Computed values

* MgYAu2Zn2 [P-3m1]: DFT (r2SCAN) (remark: doubtful) ρc (phonon-limited, 300 K) 24.47 micro-ohm cm
* CaMg2Sb2 [P-3m1]: DFT (LDA) average electron effective mass 0.30 m_0
* Y3C2 [C2/m]: DFT-PBEsol cell volume per atom 20 Å3/atom
* tetragonal CHN, at 1.5 gigapascals: HSE06+D3 (remark: without LO-TO splitting) highest Γ-point phonon frequency 3201 cm^-1
* barium gallate [P6322]: MVS theoretical VBM–CBM gap 4.0 eV
* Zn3Se2Te [Imm2], +3% biaxial strain in the (001) plane: DFT (r2SCAN) a 4.243 Å, lattice parameter b 12.71 Å, cell parameter along the c axis 5.596 Å, D_calc 5.299 g/cc, ⟨dNN⟩ 2.500 Å, shortest Zn nearest-neighbour distance 2.471 Å
* BaAg2SiSe4 [I-42m], +1.5% biaxial (001) strain at constant perpendicular cell length: PET-OMAD-S (machine-learned potential) energy relative to the unstrained structure 4.346 meV atom⁻¹, average in-plane stress (tensile positive) 1.771 GPa
* NdRh2Pt3 [Cmmm]: DFT-PBEsol a 5.239 Å, lattice parameter b 9.204 Å, cell parameter along the c axis 4.325 Å, D_calc 14.89 g/cc, ⟨dNN⟩ 2.699 Å, mean separation ⟨d⟩ between neodymium and its 18 closest neighbors 3.290 Å
* HfZr3Ru4Sb4 [P-43m]: PET-MAD-S 1.6 (machine-learned potential) shear modulus (VRH average) 34.46 GPa, Young's modulus (Voigt–Reuss–Hill average) 94.17 GPa, frequency of the highest optical mode at Γ in the computed cell 182.1 cm^-1, ΔE_mix vs. F-43m HfRuSb and F-43m ZrRuSb 1.258 meV atom⁻¹, Poisson's ratio νH in the Hill approximation 0.366, longitudinal wave velocity of the polycrystalline aggregate 4.298 km s⁻¹
* KTaO3 [Pm-3m], +0.75% biaxial strain in the (110) plane: DFT-PBEsol cell volume per atom 13 Å3/atom [measured: unstrained KTaO3 (Pm-3m): volume 12.69 Å³/atom (298 K, diffraction)]
* ZrNb2MoS8 [P3m1]: r2SCAN+D3(BJ) spin polarisation of the electronic states near the Fermi level -32.24 %, largest on-site spin moment 0.508 μ_B
* ordered In0.2Al0.8As0.4Sb0.6 [Cm], uniaxial [010] strain of -1%: PET-OMAD-S+D3(BJ) (machine-learned potential) energy relative to the unstrained structure 0.581 meV atom⁻¹, uniaxial stress σ (positive in tension) -0.702 GPa
* Ag2CdZrS4 [I-42m]: hybrid DFT (HSE06) ΔHf -0.8 eV/atom
* La2CrNiO6 [R-3]: DFT-PBEsol D_calc 7.095 g/cc, ⟨dNN⟩ 2.015 Å, a 5.487 Å, cell parameter along the c axis 13.05 Å, average distance from the Cr site to its 6 nearest neighbors 1.908 Å
* NaAuICl [R3m]: hybrid DFT (HSE06) theoretical minimum direct band gap 3.809 eV
* beta-cobalt pyroarsenate [C2/m], at 10 gigapascals: hybrid DFT (HSE06) theoretical VBM–CBM gap 3.7 eV
* ordered Ba0.75Sr0.25O [Cmmm]: DFT (r2SCAN) ΔHf -2.8 eV/atom
* LuMn2Ge2 [Fmmm]: DFT-PBEsol cell volume per atom 16 Å3/atom
* NaAgS [Cmme]: DD-RSH-CAM theoretical VBM–CBM gap 3.9 eV
* Mg2CdZnO4 [P4mm], -1.5% biaxial strain in the (001) plane: HLE17 theoretical minimum direct band gap 2.468 eV
* ordered RbVBr1.5Cl1.5 [Pm]: PBEsol+DMFT (remark: not the ground state) theoretical VBM–CBM gap 2.6 eV
* ordered Mg0.25Zn0.25Cd0.5Te [Cm]: PBEsol+D3(BJ) cell volume per atom 31 Å3/atom
* Pd4Te [P-421c]: DFT (r2SCAN) D_calc 10.71 g/cc, ⟨dNN⟩ 2.596 Å, a 5.453 Å, cell parameter along the c axis 5.773 Å, mean separation ⟨d⟩ between tellurium and its 8 closest neighbors 2.600 Å [measured: Pd4Te (primitive cubic): density 11.4 g/cm³ (pycnometry)]
* GaAl2P2As [I-4m2]: PET-MAD-S 1.6 (machine-learned potential) cell volume per atom 21 Å3/atom